First-principles data

PdPt₃V₂ (space group Cmmm, no. 65) by BEEF-vdW → density of states within about 0.2 eV of the Fermi energy 1.167 states/eV per atom
Al₃As₂GaP₂ (space group Cmm2, no. 35) by HSE06 hybrid DFT → calculated widest gap in the density of states around EF 1.948 eV, calculated E_LUMO − E_HOMO 1.948 eV
La4Ni3Sb8 (space group Fmm2) by HSE06 hybrid DFT → density of states within about 0.4 eV of the Fermi energy 0.390 states/eV per atom
Al2SiSe (space group I-42d), (110) surface, 6.0 Å film by HSE06 hybrid DFT (remark: doubtful: it includes the strain energy of another functional's geometry) → specific surface energy 0.82 J/m^2
As₄BeCdSn₂ (space group I-4, no. 82), (100) facet, 8.7 Å film by HSE06 hybrid DFT → valence band maximum below the vacuum level 4.98 eV
CoGeMn₂ (space group F-43m, no. 216), Rh atom occupying a Co lattice site (Rh_Co), 1 in 8 by r2SCAN meta-GGA (remark: doubtful: the cells may be in different spin or electronic states, so their differences needn't come from the stated change) → change in average atomic volume -0.875 %
CoCr₂Se₄ (space group C2/m, no. 12), (001) facet, 10.9 Å film by HISS (remark: doubtful: this k-mesh is coarse for a metal) → WF 5.38 eV
CaF₁₂Sb₂ (space group C2, no. 5), neutral O in an interstitial position (Oᵢ), 45-atom cell by rVV10 → largest atomic shift in the host crystal 1.120 Å
In₂NTi₆ (space group P4/mmm, no. 123), Pb atom occupying an In lattice site (Pb_In), 1 in 8 by vdW-DF-cx → density of states within about 0.4 eV of the Fermi energy 1.203 states/eV per atom
AgGa₅In (space group P4/mmm, no. 123) by HSE06 hybrid DFT → density of states within about 0.4 eV of the Fermi energy 0.325 states/eV per atom
Cd₅S₂SeTe₂ (space group Cm, no. 8) by r2SCAN meta-GGA → electron band mass 0.10 m0
Al₂AsP (space group Pca2₁, no. 29), neutral vacant P site (Va_P), 32-atom cell, from the pure elements by HSE06 hybrid DFT → formation energy 3.28 eV
Ag5InSn (space group P4/mmm), Ge substituting for Sn, 1 in 4 by r2SCAN meta-GGA (remark: doubtful) → ΔE_sub 0.36 eV
Ba₂MgSn₆ (space group P-3m1, no. 164), (11-20) facet, 13.9 Å film by r2SCAN meta-GGA → density of states within about 0.2 eV of the Fermi energy 0.395 states/eV per atom
Ce2AuP2O (space group C2/m) by optPBE-vdW → largest local spin magnetic moment μ_spin 0.755 μB
AgPd₂Sr₂ (space group P4/mbm, no. 127), (100) facet, 18.5 Å film by WC → WF 1.60 eV
BaSiSr (space group F-43m, no. 216), (110) facet, 13.6 Å film by HSE06 hybrid DFT → calculated energy band gap 0.30 eV
P₃Pd₄Sr₂ (space group I-4m2, no. 119) by HLE17 → calculated energy band gap 0.00 eV
GeLa₅Si₂ (space group Fmmm, no. 69), neutral vacant La site (Va_La) (14-fold site), 32-atom cell, from the pure elements by r2SCAN meta-GGA → formation energy 0.63 eV
TiNb2Ge6 (space group C222) by r2SCAN meta-GGA → calculated energy band gap 0.00 eV
Pb3Sn2Se2Te3 (space group R3m), (11-20) surface, 8.8 Å film by HSEsol (remark: doubtful: it includes the strain energy of another functional's geometry) → specific surface energy 0.29 J/m^2
MgNY₃ (space group Pm-3m, no. 221), neutral vacant N site (Va_N), 40-atom cell, from the pure elements by PET-OMat-S (machine-learned potential) → formation energy 4.01 eV
HfPd5In4 (space group P4/mmm), (110) surface, 7.0 Å film by r2SCAN meta-GGA → mean nearest-neighbour (NN) spacing 2.763 Å, vertical distance between the film's topmost and bottommost nuclei 5.118 Å, minimum nearest-neighbour distance 2.694 Å
Ti5Cu3 (space group Im-3m) by HSE06 hybrid DFT (remark: doubtful: the average over energy may be far from the value at the Fermi level itself, and can even change the other way) → density of states within about 0.4 eV of the Fermi energy 1.244 states/eV per atom
epsilon-Al₈Fe₅, Bi atom occupying a Fe lattice site (Bi_Fe) (13-fold site), 1 in 10 by MS-B86bl → density of states within about 0.4 eV of the Fermi energy 0.491 states/eV per atom, spin polarization near the Fermi level -26.35 %, net spin magnetisation per cell 14.94 μB, largest local spin magnetic moment μ_spin 2.163 μB
Te2AsPS (space group C2/m) by r2SCAN+D3(BJ) (remark: doubtful) → hole effective mass mh* harmonically averaged over directions 0.286 m0
Hf3ZrC2N2 (space group R3m), (11-20) surface, 8.1 Å film by HISS → calculated energy band gap 0.00 eV
Ge₄SSe₃ (space group P2₁, no. 4) by HSE06 hybrid DFT → calculated widest gap in the density of states around EF 1.492 eV, calculated E_LUMO − E_HOMO 1.492 eV; vs observed: GeS0.25Se0.75 (alloy, Pnma): band gap = 1.27 eV (nanostructure, diffuse reflectance)
GeSi₂ (space group I4₁/amd, no. 141), (100) facet, 7.8 Å film, hydrogen-capped by DFT-LDA → electron affinity (EA) 3.28 eV
Sr2P (space group Fd-3m) by r2SCAN+SOC → density of states within about 0.4 eV of the Fermi energy 0.431 states/eV per atom
NiO₆Ta₂ (space group P4₂/mnm, no. 136), Pb atom occupying a Ni lattice site (Pb_Ni), 1 in 4 by r2SCAN0 → calculated widest gap in the density of states around EF 3.154 eV, calculated E_LUMO − E_HOMO 3.154 eV, net spin magnetisation per cell 6 μB, largest local spin magnetic moment μ_spin 1.804 μB
Al₆Co₃PtRh₂ (space group Amm2, no. 38) by r2SCAN meta-GGA (remark: doubtful: it includes the strain energy of another functional's geometry) → formation energy from the elements -0.84 eV/atom